DFT results

RbCd$_2$AsSe (I$\bar{4}$m2, #119)
functional: PET-OMAD-S+D3(BJ) (machine-learned potential)
remark: without LO-TO splitting
highest optical phonon frequency at Γ: 216 1/cm

Sr$_3$Hf$_2$SnO$_9$ (P4/mmm, #123), sheared by +1.8% between the [110] and [001] axes
functional: RPBE
CBM effective mass: 0.42 m₀

ordered Hf$_{0.5}$Ti$_{0.5}$O$_2$ (P$\bar{4}$2$_1$m, #113)
functional: GGA-PBEsol
calculated direct gap E$_g$,dir: 2.413 eV

delta-tungsten mononitride (P$\bar{6}$m2, #187)
functional: r²SCAN
V/N: 10.3 A^3/atom
lab value: volume 10.23 Å³/atom (diffraction)